Calculated properties

VASP (PBE+U) predicts that Sb in Al12Ga24N36 has a defect level (VBM = 0) of 1.042 eV, an emitted photon energy hν of 2.63 eV and a radiative Cn of 2.38 10⁻¹³ cm³/s.
DFT-r2SCAN gives Pd6Ge2P(11-21) in P-62m, hexagonal a ΔE_C* (r2SCAN) of 3.45 eV, a ΔE_ads(CH3) at the r²SCAN level of 0.67 eV and an E_ads(C) − E_ads(CH3) (r²SCAN) of 2.78 eV.
DFT-r2SCAN gives La3CuGeS7 in P6_3, hexagonal a density ρ of 4.69 g/cc, a decomposition energy (negative if stable) of -59 meV per atom and a cohesion energy of 5.16 eV/atom.
DFT-r2SCAN predicts that YCuAs2 in P4/nmm, tetragonal has an E_f of -0.93 eV/atom.
DFT-r2SCAN predicts that PdPtCu in I4mm, tetragonal has an E_f of -0.11 eV/atom.
Our DFT code (PBE) gives Al Σ5(210) with Ga and Ni a grain boundary energy of 0.096 J/m^2, a solute segregation energy ΔE_seg of -0.482 eV per solute and an excess volume per GB area ΔV/A of 1.07 Å.
band-to-band tunnelling in the simulated diode, from HSE06-matched PBE bands gives 1.5 µm of AlGa3As3P, doped to 1e15 cm⁻³ (remark: an upper limit) a common logarithm of the tunnelling current at the onset of breakdown of -20 A/cm².
VASP (PBEsol with hybrid band edges) predicts that CdTe containing 10^16.5 Ag atoms/cm³, grown at 900 °C and anion richness 1 (0 = anion-poor, 1 = anion-rich) has a log10 p (cm^-3) of 17.28 and a compensating charge density (log10 of the value in cm⁻³) of 16.43.
HSE06, with the vacuum from r2SCAN+rVV10 predicts that the (110) surface of CrUO5(SeO4) in P-1 has an ionization potential from the HSE06 hybrid functional of 9.60 eV and a HSE06 electron affinity of the most stable surface of 6.02 eV.
r2SCAN+rVV10 gives TlScS2 in P63/mmc a density ρ of 5.71 g/cc, a decomposition energy (negative if stable) of -30 meV per atom and a cohesion energy of 4.79 eV/atom.
DFT-PBE gives HgInAs2 in I-42d, tetragonal a net magnetic moment μ of 0.00 Bohr magnetons per atom.
r2SCAN+rVV10 predicts that TcRh in P-6m2, hexagonal has a calculated VBM–CBM gap of 0.00 eV.
DFT-r2SCAN gives YRuGe in Pnma an E_f of -0.76 eV/atom.
DFT-r2SCAN gives HfPoS in Pnma, orthorhombic an E_f of -1.24 eV/atom.
r2SCAN+rVV10 predicts that YbAu2 in I4/mmm, tetragonal has a net magnetic moment μ of 0.00 Bohr magnetons per atom.
HSE06 defect energies in mass action predicts that 4H-SiC:Al ([Al] = 10^19.9 cm⁻³, growth temperature 2000 °C, anion share 1) has a log10 p (cm^-3) of 18.78 and a thermodynamic supersaturation of -0.148 eV.
Experiment gives LiInSiO4 (Pnma) a volume of 11.02 Å³/atom (293 K, diffraction). r2SCAN+rVV10 predicts that LiInSiO4 in Pnma, orthorhombic has a volume per atom of 10.9 A^3/atom.
VASP (PBEsol with hybrid band edges) gives GaAs, doped with 10^19.7 cm⁻³ Zn, grown at 1000 °C with anion share 0.65 a log10 p (cm^-3) of 19.70, an acceptor energy level of 0.0223 eV, a log10 dopant solubility [cm^-3] of 20.52 and a thermodynamic supersaturation of -0.366 eV.
HSE06 multiphonon and radiative capture coefficients in Shockley-Read-Hall statistics gives the Cd impurity in a 30 nm Ga17In19N36 layer a decimal logarithm of the non-radiative Shockley–Read–Hall lifetime of -4.58 s.
rev-vdW-DF2 predicts that Sr2BiI2 in P-3m1, trigonal has a calculated VBM–CBM gap of 0.00 eV.
Our DFT code (r2SCAN, Freysoldt) predicts that 3-fold coordinated VO with neighboring Ge and Sc in ZrO2 for Δμ(O) = −3 eV has a photoionization energy of the first trapped electron of 3.03 eV, a U_eff of -0.538 eV and a binding energy of 1.34 eV.
HSE06+D3 gives Cd2SnS4 in I-42m a calculated minimum direct band gap of 2.70 eV, a density ρ of 4.43 g/cc and a decomposition energy (negative if stable) of 50 meV per atom.
VASP (PBEsol with hybrid band edges) gives 25% MoS2-alloyed WS2:Nb (N_Nb = 10^20.5 cm⁻³, T_growth = 1025 °C, anion share = 0.75) a log10 p (cm^-3) of 20.50, an acceptor energy level of 0.184 eV and a thermodynamic supersaturation of 0.0658 eV.
DFT-r2SCAN gives ZrCuSiP(112) in P4/nmm, tetragonal (remark: on (112), with the saddle 0.31 eV below the gas) a NH3 dissociation barrier starting from the gas-phase molecule at the r2SCAN level of 0.00 eV.